DFT results

| formula | space group | system | method | remark | result | expt. |
|---|---|---|---|---|---|---|
| NaScS2 | R3m | - | PBEsol | - | heat of formation -1.77 eV per atom | - |
| ordered Ga1.5Al0.5PN | Amm2 | - | PBEsol | - | heat of formation -0.38 eV per atom | - |
| ordered Zn0.25Hg0.75Se | Cm | - | HSE06 | doubtful: it includes the strain energy of another functional's geometry | ΔH_mix relative to ZnSe (P63mc) and HgSe (P63mc) 16.98 meV atom⁻¹ | - |
| GaAl3N4 | C2/m | -1.5% biaxial strain in the (001) plane | M08-SO | - | theoretical electronic band gap 7.88 eV | Al0.75Ga0.25N (alloy, wurtzite, P63mc): band gap 5.25 eV (film, 300 K, deep-UV photoluminescence) |